Simulation summary

At the r2SCAN meta-GGA level, Co3Ir5 [Cmmm] shows a volume of 13.2 Å³ per atom. At the r2SCAN meta-GGA level, Sr3Ca12Ag [No. 123] shows a volume of 42.7 Å³ per atom. According to r2SCAN+U, Rb2Ca2NpO6 [C2/m] has a volume of 18.3 Å³ per atom. At the r2SCAN+rVV10 level, Ba2TiSe4 [No. 62] shows a volume of 30.5 Å³ per atom. According to r2SCAN meta-GGA, CaLa2Pd4Ga2 [C2/m] has a volume of 22.0 Å³ per atom. According to r2SCAN meta-GGA, NpO(SO4) [C2/c] has a volume of 16.0 Å³ per atom. At the r2SCAN+rVV10 level, RhSe4 [No. 14] shows a volume of 22.2 Å³ per atom. As measured, CaZnF4 (I41/a) has a volume of 13.00 Å³/atom (diffraction). At the r2SCAN meta-GGA level, CaZnF4 [No. 14] shows a volume of 12.4 Å³ per atom. According to r2SCAN meta-GGA, La2O2(SO4) [C2/c] has a volume of 13.8 Å³ per atom. At the r2SCAN meta-GGA level, K3(S2O7)(HSO4) [P21/c] shows a volume of 14.5 Å³ per atom. At the r2SCAN meta-GGA level, Pd7AgGa2 [No. 139] shows a volume of 16.0 Å³ per atom. According to r2SCAN meta-GGA, La2Ag [No. 140] has a volume of 30.7 Å³ per atom.